Computed values

formula  space group  expt.  functional  AFQMC equilibrium volume [Å³/atom]  B$_{0}$ (AFQMC) [GPa]
RbAlF$_{4}$ (rubidium tetrafluoroaluminate)  P4/mmm  volume = 14.07 Å³/atom (diffraction)  AFQMC on the volume (with the RPA's size correction and r²SCAN+rVV10's curve)  14.04  63
Li2SrCaN2  P-4m2  -  AFQMC on the volume (with the RPA's size correction and r²SCAN's curve)  16.75  55